DFT results

| Compound | Symmetry | System | Theory | Heat of formation [eV atom⁻¹] | experimental value |
|---|---|---|---|---|---|
| rhombohedral CuHfNS | R-3m | - | DFT-r2SCAN | -1.3 | - |
| ZrCo3B2 | P6/mmm | no spin | DFT-r2SCAN | -0.5 | - |
| monoclinic Sc<sub>3</sub>Nb<sub>2</sub>N<sub>6</sub> | C2/m | - | DFT-r2SCAN | -1.6 | - |
| orthorhombic CsCrCl<sub>3</sub> | Cmcm | - | DFT-HSE06 | -1.8 | - |
| orthorhombic K<sub>2</sub>PtO<sub>2</sub> | Immm | - | r2SCAN+rVV10 | -1.2 | - |
| ScTiW2B6 | I41md | - | DFT-r2SCAN | -0.8 | - |
| hexagonal Li<sub>3</sub>Mg<sub>3</sub>GaGe<sub>2</sub> | P-62m | - | DFT-PBE | -0.2 | - |
| orthorhombic CoFeCl<sub>4</sub> | Imma | - | r2SCAN+U | -1.1 | - |
| Cs2Tl2Al3F13 | P4mm | - | DFT-r2SCAN | -3.3 | - |
| monoclinic Li<sub>3</sub>BN<sub>2</sub> | C2/m | - | r2SCAN+rVV10 | -1.0 | Li3BN2 (P42/mnm): formation enthalpy = -534.5 kJ/mol (high-temperature oxide melt drop solution calorimetry) |
| orthorhombic ZrWN<sub>3</sub> | Cmcm | - | DFT-r2SCAN | -1.1 | - |
| CoCrVO7 | P1 | - | r2SCAN+U | -1.7 | - |